cesium dichloroiodate [#166]
functional: PBEsol0
calculated smallest direct gap: 4.240 eV

InAlN2 [P3m1]
functional: WC
calculated smallest direct gap: 0.914 eV
experimental value: Al0.5In0.5N (alloy, wurtzite, P63mc): optical gap = 2.56 eV (film, sputtered on sapphire, degenerate n-type 10^20-10^21 cm-3, Burstein-Moss shifted)

marcasite-type osmium diphosphide
functional: GW (G₀W₀@PBE)
calculated smallest direct gap: 1.176 eV

ZnO [F-43m], +1% biaxial strain in the (001) plane
functional: GW (G₀W₀@PBE)
calculated smallest direct gap: 1.756 eV
experimental value: unstrained ZnO (zinc blende, F-43m): band gap = 3.27 eV

indium monophosphide, pressurized to 6 GPa
functional: RPBE
calculated smallest direct gap: 1.270 eV
experimental value: InP (zinc blende, F-43m) at ambient pressure: band gap = 1.34 eV (300 K)

CaMg2As2 [P-3m1], at 1 GPa
functional: LAK
calculated smallest direct gap: 2.844 eV

gallium mononitride, (0001)-plane biaxial strain: -2.25%
functional: DFT (r2SCAN)
calculated smallest direct gap: 2.586 eV
experimental value: unstrained GaN (wurtzite, P63mc): band gap = 3.42 eV

rock-salt NaBr [Fm-3m]
functional: HSE06@PBE
calculated smallest direct gap: 5.312 eV
experimental value: band gap = 7.1 eV